Computed values

Compound & Space group & System & measured & Method & Result \\
\hline
cubic perovskite BaRuO3 & Pm-3m & - & a = 4.006 Å (powder X-ray diffraction) & PBE & ρ 7.203 g/cm^3; average nearest-neighbor distance 2.188 Å; a-axis length 4.042 Å; average of the 5 shortest interatomic distances from the Ba site 2.858 Å \\
Ti4GeC3 & P-43m, no. 215 & - & - & PBEsol & ρ 4.165 g/cm^3; average nearest-neighbor distance 2.101 Å; a-axis length 4.928 Å; average of the 4 shortest interatomic distances from the Ti site 2.148 Å \\
Pd3Cu3Sn2 & R-3m, no. 166 & - & - & PBE & ρ 9.839 g/cm^3; average nearest-neighbor distance 2.657 Å; a-axis length 4.476 Å; cell parameter along the c axis 21.80 Å; average of the 14 shortest interatomic distances from the Pd site 2.941 Å \\
A15 Nb3Ge & Pm-3n, no. 223 & biaxial ε_∥ = -2%, (110) plane & unstrained Nb3Ge (β-W type, Pm-3n): density 8.47 g/cm³ (X-ray density) & r²SCAN & ρ 8.749 g/cm^3; average nearest-neighbor distance 2.609 Å; minimum distance from Nb to its nearest neighbors 2.520 Å; maximum distance from Nb to its first-shell neighbors 3.211 Å; out-of-plane strain normal to (110) 2.041 % \\
SrTaSbO6 & F-43m, no. 216 & - & - & PBEsol & ρ 6.614 g/cm^3; average nearest-neighbor distance 2.057 Å; a-axis length 7.875 Å; average of the 12 shortest interatomic distances from the Sr site 2.784 Å \\
Cd3SeTe2 & P-6m2, no. 187 & - & - & PBEsol & ρ 7.181 g/cm^3; average nearest-neighbor distance 2.932 Å; a-axis length 4.115 Å; cell parameter along the c axis 10.59 Å; mean radius of the first coordination shell around the cadmium site 2.987 Å \\
YGaInN3 & Cm, no. 8 & - & - & PBEsol & ρ 5.965 g/cm^3; average nearest-neighbor distance 2.048 Å; a-axis length 6.065 Å; unit-cell edge length b 10.53 Å; cell parameter along the c axis 5.499 Å; conventional unit cell angle β 90.28 degrees \\
Cd2ZnO3 & P4mm, no. 99 & - & - & rev-vdW-DF2 & ρ 7.243 g/cm^3; average nearest-neighbor distance 2.153 Å; a-axis length 4.061 Å; cell parameter along the c axis 9.403 Å; average of the 4 shortest interatomic distances from the Cd site 2.327 Å \\
Cd2SSe & P4/mmm, no. 123 & - & - & PBEsol & ρ 6.599 g/cm^3; average nearest-neighbor distance 2.763 Å; a-axis length 3.908 Å; cell parameter along the c axis 5.533 Å; average of the 6 shortest interatomic distances from the Cd site 2.765 Å \\
W2V3C5 & I-4m2, no. 119 & - & - & r²SCAN & ρ 8.050 g/cm^3; average nearest-neighbor distance 1.973 Å; a-axis length 3.235 Å; cell parameter along the c axis 22.88 Å; average of the 4 shortest interatomic distances from the V site 1.962 Å \\
Y2MnAlO6 & P4/mmm, no. 123 & - & - & LDA & ρ 5.998 g/cm^3; average nearest-neighbor distance 1.978 Å; a-axis length 3.657 Å; cell parameter along the c axis 7.365 Å; average of the 12 shortest interatomic distances from the Y site 2.592 Å \\
Al4SeS3 & P-3m1 & P-3m1 order with 17% unlike pairs & - & PBE+D3(BJ) & ρ 2.651 g/cm^3; average nearest-neighbor distance 2.348 Å; a-axis length 3.592 Å; cell parameter along the c axis 31.73 Å \\
ZrMoO4F2 & Pmmm & - & - & PBE & ρ 3.724 g/cm^3; average nearest-neighbor distance 1.932 Å; a-axis length 3.908 Å; unit-cell edge length b 4.153 Å; cell parameter along the c axis 7.943 Å; average of the 6 shortest interatomic distances from the Mo site 1.948 Å \\
MgZn4O5 & P3m1, no. 156 & P3m1-ordered, unlike-pair fraction 10% & - & r²SCAN & ρ 5.119 g/cm^3; average nearest-neighbor distance 1.973 Å; a-axis length 3.249 Å; cell parameter along the c axis 25.96 Å \\
IrCu2Al6 & P2/m, no. 10 & - & - & r²SCAN & ρ 5.432 g/cm^3; average nearest-neighbor distance 2.500 Å; a-axis length 5.067 Å; unit-cell edge length b 4.230 Å; cell parameter along the c axis 6.889 Å; conventional unit cell angle β 94.95 degrees \\
A15 Ta3Au & - & - & a = 5.222 Å (Cr3Si type) & PBEsol & ρ 17.62 g/cm^3; average nearest-neighbor distance 2.669 Å; a-axis length 5.185 Å; average of the 14 shortest interatomic distances from the Ta site 3.013 Å \\
Ta2Nb2ZrMoN6 & P-6, no. 174 & - & - & r²SCAN & ρ 9.771 g/cm^3; average nearest-neighbor distance 2.080 Å; a-axis length 5.240 Å; cell parameter along the c axis 5.853 Å; average of the 6 shortest interatomic distances from the Zr site 2.226 Å \\
Pd2InP & Pmn21, no. 31 & - & - & r²SCAN & ρ 8.826 g/cm^3; average nearest-neighbor distance 2.507 Å; a-axis length 3.433 Å; unit-cell edge length b 6.363 Å; cell parameter along the c axis 6.177 Å; average of the 6 shortest interatomic distances from the P site 2.489 Å \\
W2ZnAl & P4/mmm, no. 123 & - & - & PBEsol & ρ 12.83 g/cm^3; average nearest-neighbor distance 2.668 Å; a-axis length 2.668 Å; cell parameter along the c axis 8.366 Å; average of the 12 shortest interatomic distances from the W site 2.767 Å \\
TaPtSi & F-43m, no. 216 & - & - & PBEsol & ρ 12.76 g/cm^3; average nearest-neighbor distance 2.575 Å; a-axis length 5.947 Å; average of the 8 shortest interatomic distances from the Pt site 2.575 Å \\
Ge4SeS3 & Pm-3m, no. 221 & - & - & PBEsol & ρ 4.925 g/cm^3; average nearest-neighbor distance 2.697 Å; a-axis length 5.395 Å; average of the 6 shortest interatomic distances from the Ge site 2.697 Å \\
GeSnO3 & Amm2, no. 38 & - & - & PBE & ρ 5.720 g/cm^3; average nearest-neighbor distance 1.985 Å; a-axis length 4.015 Å; unit-cell edge length b 5.831 Å; cell parameter along the c axis 5.935 Å; average of the 5 shortest interatomic distances from the Ge site 2.346 Å \\
GdHgTl & P63/mmc, no. 194 & - & - & PBE & ρ 11.74 g/cm^3; average nearest-neighbor distance 3.091 Å; a-axis length 5.062 Å; cell parameter along the c axis 7.171 Å; average of the 3 shortest interatomic distances from the Tl site 2.922 Å \\
Pt2Co21B6 & Fm-3m, no. 225 & - & - & PBE & ρ 9.699 g/cm^3; average nearest-neighbor distance 2.119 Å; a-axis length 10.51 Å; average of the 4 shortest interatomic distances from the Pt site 2.428 Å \\
CdCu2ZnO4 & Pmm2, no. 25 & - & - & PBEsol & ρ 7.423 g/cm^3; average nearest-neighbor distance 2.095 Å; a-axis length 3.026 Å; unit-cell edge length b 4.431 Å; cell parameter along the c axis 6.156 Å; average of the 6 shortest interatomic distances from the Cu site 2.142 Å \\
kappa-AlCo3C & - & - & - & PBE & ρ 6.992 g/cm^3; average nearest-neighbor distance 2.011 Å; a-axis length 3.714 Å; average of the 12 shortest interatomic distances from the Al site 2.626 Å \\
Zr2Si3C3Sn2 & R3m, no. 160 & - & - & rev-vdW-DF2 & ρ 5.475 g/cm^3; average nearest-neighbor distance 2.193 Å; a-axis length 3.197 Å; cell parameter along the c axis 55.54 Å; mean radius of the first coordination shell around the zirconium site 3.070 Å \\
CsLaSn2O6 & I-42m, no. 121 & - & - & PBEsol & ρ 7.238 g/cm^3; average nearest-neighbor distance 2.206 Å; a-axis length 5.753 Å; cell parameter along the c axis 8.390 Å; average of the 8 shortest interatomic distances from the Cs site 2.867 Å \\
VN & P63mc, no. 186 & - & VN (cubic, Fm-3m): density 6.11 g/cm³ & PBEsol & ρ 5.191 g/cm^3; average nearest-neighbor distance 1.851 Å; a-axis length 2.968 Å; cell parameter along the c axis 5.446 Å; minimum pair distance r_min around V sites 1.851 Å \\
KEuHfNbO6 & P4/nmm, no. 129 & - & - & PBEsol & ρ 7.002 g/cm^3; average nearest-neighbor distance 2.163 Å; a-axis length 5.727 Å; cell parameter along the c axis 8.075 Å \\
Zn3TlPAs2 & P-6m2, no. 187 & - & - & r²SCAN & ρ 6.363 g/cm^3; average nearest-neighbor distance 2.505 Å; a-axis length 3.953 Å; cell parameter along the c axis 11.21 Å; average of the 6 shortest interatomic distances from the Tl site 3.170 Å \\
RbScTiO4 & I4mm, no. 107 & - & - & PBEsol & ρ 3.861 g/cm^3; average nearest-neighbor distance 2.107 Å; a-axis length 3.484 Å; cell parameter along the c axis 17.17 Å; average of the 8 shortest interatomic distances from the Sc site 2.380 Å \\